{"compound": "SrMg2CO(11-20) surface", "space_group": "#156", "system": "slab thickness = 3.7 Å", "method": "vdW-DF-cx", "remark": "doubtful: it includes the strain energy of another functional's geometry", "surface energy [J/m2]": 1.17}
{"compound": "r-boron nitride", "system": "2D sheet, 1-layer-thick film", "method": "vdW-DF-cx", "ionization energy [eV]": 6.02}
{"compound": "CsGaSe3", "space_group": "#14", "method": "PBE0@PBE", "computed smallest direct gap [eV]": 3.464, "measured": "optical gap = 2.17 eV (at an unstated temperature, by diffuse reflectance, on a powder)"}
{"compound": "CuAgBr2", "space_group": "#115", "system": "point defect Ag(Cu)^0, supercell size: 32 atoms", "method": "PBE0", "computed widest gap near the Fermi level [eV]": 2.684, "computed gap between filled and empty levels [eV]": 2.684}
{"compound": "Hf2ZrGeSi2N8", "space_group": "C2", "method": "AM05", "mean electron effective mass [m_e]": 0.63}
{"compound": "Ti2Br3Cl5", "space_group": "#1", "method": "rSCAN", "remark": "doubtful", "mean electron effective mass [m_e]": 3.61}
{"compound": "Pt12GaGeSn2", "space_group": "I4/mmm", "method": "PET-OMat-S (machine-learned potential)", "formation energy [eV/atom]": -0.36}
{"compound": "WSeTe", "system": "point defect v(W)^0 in a sheet, supercell size: 36 atoms", "method": "DFT (r2SCAN)", "remark": "doubtful: the moment doesn't fit the electron count, so bands are partly filled on this k-mesh", "net spin moment of the cell [μB]": 2.5, "largest spin moment on one atom [μB]": 0.193}